DFT results

formula, space group, case, theory, remark, result, observed
hexagonal-diamond Ge, P63/mmc, -, PBEsol, -, a-axis lattice constant 3.999 angstrom; lattice constant c 6.593 angstrom, "Ge (P63/mmc): a = 3.986, c = 6.577 Å (nanostructure, synchrotron X-ray diffraction)"
2H-SnS2, -, "nanosheet, 4-layer stack", PBE+D3(BJ), -, electron affinity (EA) 5.20 eV, SnS2 (P-3m1): electron affinity 4.2 eV
ordered Ga0.5Al0.5As (110) surface, Pmn21, thickness t = 7.2 Å, PBE+SOC, -, calculated bandgap 0.61 eV, -
cubic Ag2O (111) surface, Pn-3m, thickness t = 13.6 Å, PBE+D3(BJ), doubtful: it includes the strain energy of another functional's geometry, surface energy γ 0.74 J/m², -
Li2ZnGe (110) surface, F-43m, thickness t = 6.5 Å, PBE, doubtful: it includes the strain energy of another functional's geometry, surface energy γ 0.68 J/m², -
Sn2GeSiO8, Cmm2, -, PBE, -, a-axis lattice constant 6.485 angstrom; lattice constant b 6.501 angstrom; lattice constant c 6.060 angstrom, -
TaW2N3, R32, -, r2SCAN, -, a-axis lattice constant 5.008 angstrom; lattice constant c 8.644 angstrom, -
Ga2AlP2As (100) surface, I-4m2, thickness t = 7.8 Å, CHGNet 0.3.0 (machine-learned potential), -, surface energy γ 0.39 J/m², -
orthorhombic GeS, Pnma, "nanosheet, 3-layer stack", rev-vdW-DF2, -, avg. NN distance rNN 2.445 angstrom; thickness excluding van der Waals radii 13.18 angstrom; average layer-to-layer distance 5.274 angstrom, -
HfTi5N6 (100) surface, C2/m, thickness t = 6.5 Å, PBE, -, density of electronic states g(E) within roughly 0.2 eV on either side of the Fermi level 0.380 states/eV per atom, -
In8AlGaP2As8, Pm, -, PBEsol, doubtful: it includes the strain energy of another functional's geometry, "energy of mixing ΔE_mix (reference states: In4AlPAs4 and In4GaPAs4, both in space group R3m) 0.505 meV atom⁻¹", -
GaAl2P3 (010) surface, Cc, thickness t = 17.5 Å, HSE06@PBE, -, calculated bandgap 1.85 eV, -
β-Ga2O3, -, -, HSE06@PBE, -, calculated minimum direct band gap 4.312 eV, "smallest direct gap 4.9 eV (β, ARPES)"
SnSi5Ge6, P3m1, "V(Ge)× defect (site 2 of 6), calculated in a cell of 48 atoms", r2SCAN, -, largest host-atom relaxation distance 2.329 angstrom, -
ordered MoSi0.5Ge0.5, -, "thin film exposing the (100) face, roughly 10 Å in thickness, outermost Mo sites occupied by V", PBE, -, work function φ 4.14 eV, -
NiAs-type AuSn (10-10) surface, -, thickness t = 7.5 Å, r2SCAN, doubtful, density of electronic states g(E) within roughly 0.2 eV on either side of the Fermi level 0.580 states/eV per atom, -
BaSrLiReO6, F-43m, -, PBEsol, doubtful, hole eff. mass (directional harmonic avg.) 1.807 m_0, -
In2Ga2SSe3, P3m1, "Cd(Ga) defect (site 2 of 2), 1 in every 8 substituted", PBE+D3, doubtful, total spin magnetic moment of the cell 0.000 μ_B; largest local magnetic moment (spin contribution) 0.000 μ_B, -
hexagonal FeTe, -, -, rVV10, -, density of electronic states g(E) within roughly 0.4 eV on either side of the Fermi level 0.900 states/eV per atom; spin polarization near EF -17.20 %; largest local magnetic moment (spin contribution) 1.548 μ_B, "FeTe (P4/nmm): ordered moment 2.3 μB (for Fe, approximate)"
LaGaO3, I4/mcm, -, PBE, -, E_form -2.60 eV atom⁻¹, -
ordered Al4.5In1.5S7, Pm, -, PBEsol, -, E_form -0.81 eV atom⁻¹, -
YScN2 (010) surface, C2/m, thickness t = 8.3 Å, PW91, -, electron affinity (EA) 2.66 eV, -
Ga10AlInP10As2, P1, -, PBE+D3, -, calculated largest eigenvalue gap in the neighborhood of the Fermi level 0.551 eV; calculated energy gap between occupied and unoccupied states 0.551 eV, -
HfNi3 (0001) surface, P63/mmc, thickness t = 8.6 Å, RPBE, doubtful: it includes the strain energy of another functional's geometry, surface energy γ 2.14 J/m², -